{"compound": "CoIr5Ni3", "space_group": "P31m", "method": "PBEsol+SOC", "remark": "doubtful: it includes the strain energy of another functional's geometry", "energy of mixing ΔE_mix (reference states: Ir2Ni and Co2Ni, both in space group P-3m1) [meV/atom]": 15.32}
{"compound": "LaRu2Ga3", "space_group": "P6/mmm", "method": "LDA", "density of states N(E) averaged over approximately E_F ± 0.2 eV [states/eV per atom]": 0.813}
{"compound": "Ir3Ge", "space_group": "I4/mcm", "method": "WC", "density of states N(E) averaged over approximately E_F ± 0.4 eV [states/eV per atom]": 0.639}
{"compound": "Y2AgAuTe", "space_group": "P-6m2", "system": "at 6 GPa", "method": "PBEsol", "remark": "without LO-TO splitting", "highest phonon wavenumber at q = 0 (without LO–TO splitting) [cm^-1]": 218}
{"compound": "YNbSe4", "space_group": "C2/c", "system": "-2% biaxial strain in the (010) plane", "method": "PET-MAD-S 1.6 (machine-learned potential)", "elastic strain energy [meV/atom]": 8.221, "mean in-plane stress (negative in compression) [GPa]": -2.661}
{"compound": "ordered TiSi0.5Sn0.5", "space_group": "I-4m2", "system": "cell parameters taken from Ti2AlSn", "method": "HSE06", "computed energy band gap [eV]": 0.00}
{"compound": "SnGe2C2", "space_group": "Imm2", "method": "AM05+SOC", "density of states N(E) averaged over approximately E_F ± 0.2 eV [states/eV per atom]": 0.194}
{"compound": "WC-type VN", "method": "PET-OMAD-S (machine-learned potential)", "volume [Å³ per atom]": 8.3, "lab value": "VN (Fm-3m): volume = 8.77 Å³/atom (diffraction)"}
{"compound": "Sr2GeS4", "space_group": "P21/m", "method": "AM05", "computed energy band gap [eV]": 2.10}
{"compound": "Li2TlAsI6", "space_group": "R-3", "method": "RS-DDH", "computed energy band gap [eV]": 2.87}
{"compound": "NiSnF6", "space_group": "R-3", "system": "P = 2.5 GPa", "method": "HSE06", "maximum local spin moment [Bohr magnetons]": 1.811}
{"compound": "Au2Ag3", "space_group": "R-3m", "method": "r²SCAN", "density of states N(E) averaged over approximately E_F ± 0.2 eV [states/eV per atom]": 0.255}
{"compound": "CuIn3P2Se2", "space_group": "P-4m2", "method": "HSE06", "computed energy band gap [eV]": 0.87}
{"compound": "B1 CsF", "system": "+1.6% uniaxial deformation along [001]", "method": "r²SCAN", "m_e* [m_e]": 0.42}
{"compound": "TaBiO5", "space_group": "C2/c", "system": "on the lattice of VBiO5", "method": "PBEsol", "remark": "without LO-TO splitting", "highest phonon wavenumber at q = 0 (without LO–TO splitting) [cm^-1]": 917}
{"compound": "Nb2TaMo", "space_group": "Pmmm", "method": "r²SCAN", "volume [Å³ per atom]": 17.3}
{"compound": "B5P2AsSb2", "space_group": "R3m", "method": "PET-MAD-S 1.6 (machine-learned potential)", "arithmetic mean of the Voigt and Reuss shear moduli [GPa]": 109.6, "Hill Young's modulus E_H [GPa]": 258.7, "C11 [GPa]": 289.3, "C12 [GPa]": 65.04, "C13 [GPa]": 43.19, "C33 [GPa]": 332.4}
{"compound": "CdHg2ZnS4", "space_group": "Cm", "method": "PET-OMat-S (machine-learned potential)", "remark": "without LO-TO splitting", "highest phonon wavenumber at q = 0 (without LO–TO splitting) [cm^-1]": 293}
{"compound": "Zr3InB4", "space_group": "Pmmm", "method": "PBEsol", "volume [Å³ per atom]": 12.8}
{"compound": "NiGa2S4", "space_group": "C2/m", "system": "under uniaxial strain of -4.5% in the [010] direction, other dimensions fixed", "method": "rVV10", "average nearest-neighbor distance ⟨d_NN⟩ [Å]": 2.289, "shortest S–neighbor distance in the first coordination shell [Å]": 2.242, "largest S–ligand distance in the first coordination shell [Å]": 2.405}
{"compound": "WVTe4", "space_group": "R3m", "method": "HSEsol", "maximum local spin moment [Bohr magnetons]": 1.448}
{"compound": "Nb2Ti2C3", "space_group": "R3m", "system": "on the lattice of Nb2V2C3", "method": "r²SCAN", "average nearest-neighbor distance ⟨d_NN⟩ [Å]": 2.104, "Ti-site bond distance averaged over the first neighbor shell [Å]": 2.124}
{"compound": "Hf3NbCN3", "space_group": "Immm", "method": "r²SCAN", "density of states N(E) averaged over approximately E_F ± 0.2 eV [states/eV per atom]": 0.276}
{"compound": "CaGa3Al", "space_group": "I4mm", "system": "P = 2 GPa", "method": "PBEsol", "density of states N(E) averaged over approximately E_F ± 0.2 eV [states/eV per atom]": 0.184}